Simulation summary

In the lab, Li2SO4·H2O (P21) shows a volume of 10.33 Å³/atom (diffraction). DFT (r2SCAN) predicts that Li2SO4·H2O (P21) has an atomic volume of 10.2 A^3/atom.
DFT (r2SCAN) gives Ni3Zn5 (P4/mmm) a phonon-limited electrical resistivity at 300 K in the lowest-resistivity direction of 5.34 μΩ·cm, a ratio of the largest to the smallest principal resistivity of 1.56, an electrical resistivity due to phonon scattering at 77 K, calculated with Ziman's formula and the r2SCAN functional of 1.11 μΩ·cm, a r2SCAN phonon-limited TCR at 300 K of 0.36 % per K, an electron transport lifetime τtr at 300 K (Drude model, r2SCAN) of 18.9 fs and a ħω_p (r²SCAN) of 6.07 eV.
r2SCAN+rVV10 gives Mg2AsI (R-3m) a conduction-band density of states effective mass of 1.936 mₑ, an effective electron mass mn* in the direction of lowest mass of 0.36 mₑ, an effective electron mass mn* in the direction of largest mass of 1.27 mₑ, an energy separation to the next conduction band at the CBM of 0.15 eV, a density of states effective mass of holes mdh of 3.615 mₑ and a lowest hole effective mass in any crystal direction of 1.111 mₑ.
hybrid DFT (HSE06) predicts that BiTl2CsF6 (Pmmm) has a formation enthalpy of -2.21 eV/atom.